GGA-PBE gives rock salt MgS (Fm-3m) a V/N of 17.9 Å^3/atom. When MgS (Fm-3m) is measured, the volume is 17.61 Å³/atom (diffraction). r²SCAN-L predicts that triclinic NbI5 (P-1) has a V/N of 41.8 Å^3/atom. In experiments on it, the volume is 37.95 Å³/atom (diffraction). BLYP gives orthorhombic BiTaO4 a calculated smallest direct gap of 3.00 eV. Measurements on BiTaO4 (P-1) find a band gap of 2.77 eV (powder, UV-visible diffuse reflectance). BLYP predicts that sphalerite-type CdTe (remark: without LO-TO splitting) has a highest phonon wavenumber at q = 0 (without LO–TO splitting) of 118 cm-1. As measured, it has a highest zone-centre phonon of 141 cm⁻¹ (Raman scattering).